First-principles data

compound; symmetry; experiment; theory; volume [Å³/atom]
SnLaNaTe3; #44; -; r2SCAN+rVV10; 33.6
IrScY2S6; #14; -; r2SCAN; 19.9
RuVLiSi; #216; -; r2SCAN; 12.3
NiFe2NbTi2As3; #119; -; r2SCAN; 14.8
SnMg3Li2S6; #12; -; r2SCAN; 17.9
cubic perovskite SrSiO3; -; SrSiO3 (C2/c): volume 14.92 Å³/atom (293 K, diffraction); HSE06; 9.7
MnMgO2; #166; -; r2SCAN+U; 10.1
AuSe; #12; volume 23.02 Å³/atom (diffraction); r2SCAN+D4; 24.0